Calculated properties

Task: estimate the r2SCAN result for gallium tantalate (GaTaO<sub>4</sub>) (No. 109).
Answer: cell volume per atom 10.8 Å³/atom

In the lab, ZnSiO3 (C2/c) shows a volume of 11.05 Å³/atom (diffraction).
Q: What does SevenNet-l3i5 (machine-learned potential) give for zinc metasilicate ilmenite?
A: The cell volume per atom is 9.3 Å³/atom.

Q: What does HSE06 give for Ba2CaSnSe3S (Pm)?
A: The cell volume per atom is 30.8 Å³/atom.

Q: What does vdW-DF3-opt1 give for Ba<sub>2</sub>Ag (No. 140)?
A: The cell volume per atom is 40.6 Å³/atom.